## Ge2TeSe in R-3m
r2SCAN+rVV10 results
E_f: -0.1 eV/atom

## BeCu2SiTe4 in I-42m
HSE06 results
calculated Eg^dir: 1.06 eV
bandgap calculated with spin–orbit coupling (SOC): 0.60 eV

## AlTaZn2 in P4/mmm, compare: mixture
BEEF-vdW results
formation energy calculated with the BEEF-vdW functional: -0.148 eV/atom
BEEF-vdW ensemble standard deviation of the formation energy: 0.042 eV/atom
uncertainty in the energy above the competing-phase mixture: 27 meV per atom
share of ensemble functionals that energetically favor it over the mixture of competing phases: 7 %

## Bi6O20SrV4 in P-1
HSE06 results
E (HSE06): 63 GPa
shear modulus G: 27 GPa
modulus of volume elasticity: 34 GPa
minimum shear modulus: 10.1 GPa
lowest Poisson's ratio ν for any loading and transverse direction: -0.347

## AlSiO3 in P-31m
PBE0 results
E_f: -2.8 eV/atom

## B6Fe5 in Cmmm
r2SCAN results
D_calc: 6.62 g/cc
formation energy ΔEcp relative to the most competing phases: 53 meV per atom
cohesive energy (E_coh): 5.67 eV/atom
density of states at the Fermi level: 0.47 per eV per atom

## In4As3P in P-43m
HSE06 results
calculated band gap Eg: 0.7 eV

## CaGe3Rh6Sb in P-6m2
the RPA on formation and cohesion (on r2SCAN's orbitals) results
RPA cohesive energy: 5.15 eV/atom
formation energy E_f at the RPA level: -0.62 eV/atom

## Ba2O7Sb2 (110) surface in Imma
r2SCAN results
remark: may be polar
E_surf: 1.1 J m-2

## Mg3In5 in I4/mmm
r2SCAN results
V/N: 24 Å³ per atom

## BaCa2N2 in P-3m1
r2SCAN+rVV10 results
V/N: 20 Å³ per atom

## IrOs3Te8 in R-3
r2SCAN+rVV10 results
D_calc: 11.18 g/cc
cohesive energy (E_coh): 4.64 eV/atom
density of states at the Fermi level: 0.204 per eV per atom

## CdO5Sb2 in Pbca
HSE06 results
calculated band gap Eg: 2.3 eV

## Mn3CuAl4 in Pmmm
r2SCAN results
calculated band gap Eg: 0.0 eV

## CoV8 (101) surface in I4/mmm
r2SCAN results
work function Φ: 3.7 eV

## Zr2NiAs in P21/m, (012) surface, no spin
r2SCAN results
E_surf: 1.5 J m-2

## boron nitride in P6_3/mmc
derived from diffusion Monte Carlo on cohesion (with LDA's fixed nodes) and from the RPA on formation and cohesion (on r2SCAN's orbitals) results
amount by which the random phase approximation underestimates the cohesive energy: 0.37 eV/atom

## MoRhTi3 (151) surface in Cmcm
r2SCAN results
work function Φ: 4.4 eV

## strontium dialuminate in C2/c
diffusion Monte Carlo on cohesion (with LDA's fixed nodes) results
cohesive energy E_coh from diffusion quantum Monte Carlo: 6.34 eV/atom

## AsBeCaF in P4/nmm
r2SCAN results
V/N: 16 Å³ per atom

## ordered Zr0.25Ti0.75 (0001) surface in P6_3/mmc
r2SCAN results
E_surf: 2.0 J m-2

## ordered Sr0.5Ca0.5O2 in C2/m
r2SCAN results
E_f: -2.1 eV/atom

## ScGeSe3 in Cmc21, (010) surface
r2SCAN+rVV10 results
work function Φ: 5.8 eV

## BCa3N3 in P4/mmm
r2SCAN+rVV10 results
V/N: 14 Å³ per atom
observed: volume 14.78 Å³/atom (diffraction)

## BRbS2 in R-3c
r2SCAN results
shear modulus G: 6 GPa
Young's modulus E: 15 GPa

## AlOs5Si4 in P4/mmm
r2SCAN results
E_f: -0.4 eV/atom

## BaCuV2O7 in Pnma
r2SCAN+U results
remark: the magnetic order is undecided
magnetic moment: 0.1 μ_B/atom

## Zr4ZnO2 in Cmcm, (010) surface
r2SCAN results
E_surf: 1.6 J m-2

## LiS2Sn (11-20) surface in R-3m
r2SCAN+rVV10 results
E_surf: 0.3 J m-2

## sodium yttrium oxide in C2/c
r2SCAN results
shear modulus G: 64 GPa
Young's modulus E: 160 GPa

## CrNiS4Ti in Cm
r2SCAN results
remark: the magnetic order is undecided
magnetic moment: 0.0 μ_B/atom

## ZrTi3As2 in I4mm
derived from r2SCAN and from the RPA on formation and cohesion (on r2SCAN's orbitals) results
absolute deviation of the functional's formation energy E_f from the RPA value: 0.058 eV/atom